First-principles data

PET-OMAD-S (machine-learned potential) gives Ta4WC5 (I4/m) a bulk modulus K of 318 GPa.
SevenNet-0+D3(BJ) (machine-learned potential) gives ordered Sn0.5Si0.5O2 (P2) a bulk modulus K of 24 GPa.
RPBE predicts that Zn2CuNaH6 (Fm-3m) has a bulk modulus K of 53 GPa.
PBEsol predicts that TiSiC2 (R3m) has a bulk modulus K of 189 GPa.
PBE+D3(BJ) gives YLuCl6 (C2) a bulk modulus K of 12 GPa.
PBEsol predicts that Ba2CaF6 (P-3m1) has a bulk modulus K of 66 GPa.
PBE gives ordered GaAs0.8Sb0.2 (R3m) a bulk modulus K of 56 GPa.
MACE-MPA-0 (machine-learned potential) predicts that ordered Ge2.5Si0.5N4 (I-4) has a bulk modulus K of 187 GPa.
LDA gives Ti6C5N (C2/m) a bulk modulus K of 290 GPa.
PET-OMat-S (machine-learned potential) predicts that ordered Zr0.5Ti0.5Re2 (P63mc) has a bulk modulus K of 252 GPa.
PBE predicts that ordered Sn0.2Si0.3Ge0.5 (Imm2) has a bulk modulus K of 59 GPa.
PBE+D3(BJ) predicts that BiSbSe2Te (R3m) has a bulk modulus K of 40 GPa. As measured, BiSbSe2Te (alloy, R-3m) has a bulk modulus of 46.5 GPa (high-pressure X-ray diffraction).
r2SCAN gives Ga4SbAs3 (P-43m) a bulk modulus K of 67 GPa.
PET-MAD-S 1.6 (machine-learned potential) predicts that ordered W0.25Mo0.75N (P-6m2) has a bulk modulus K of 275 GPa.
PBEsol gives In3PSb2 (P3m1) a bulk modulus K of 48 GPa.
PBE predicts that ordered AlP0.5As0.5 (R-3m) has a bulk modulus K of 91 GPa.